formula & symmetry & case & method & remark & volume [Å³/atom] & observed \\
\hline
ZrNi2Cd3 & P6/mmm & - & PET-OMat-S (machine-learned potential) & - & 18.2 & - \\
La3CuSnSe7 & P63 & - & DFT (PBEsol) & - & 25.4 & - \\
tetragonal Pb$_4$STe$_3$ & P4/mmm & -1% uniaxial strain along [001] & optPBE-vdW & - & 33.7 & - \\
RbAuF6 & R-3 & -0.5% biaxial strain in the (0001) plane & r2SCAN meta-GGA & - & 15.5 & - \\
Sr5Bi2OSe & P4/mmm & - & WC & - & 31.2 & - \\
rhombohedral AgZnIn$_2$ & R-3m & -1.2% biaxial strain in the (0001) plane & HSE06 hybrid DFT & - & 20.5 & - \\
cubic EuCoZn$_3$ & Pm-3m & at 15 GPa & r2SCAN meta-GGA & - & 16.6 & - \\
tetragonal NpAu$_2$Ge$_2$ & I4/mmm & - & SevenNet-l3i5 (machine-learned potential) & not the ground state & 19.9 & - \\
Ta2MoWCo8 & P-4m2 & - & r2SCAN meta-GGA & - & 12.0 & - \\
tetragonal Ca$_7$Sb$_3$O$_2$ & I4/mmm & - & MACE-MPA-0 (machine-learned potential) & - & 25.2 & - \\
tetragonal TaRu & P4/mmm & - & MACE-MPA-0 (machine-learned potential) & - & 16.0 & volume 15.37 Å³/atom (diffraction) \\
cubic tin dioxide (SnO$_2$) & Fd-3m & -2.4% uniaxial strain along [110] & HSE06 hybrid DFT & - & 14.6 & unstrained SnO2 (P42/mnm): volume 11.92 Å³/atom (diffraction) \\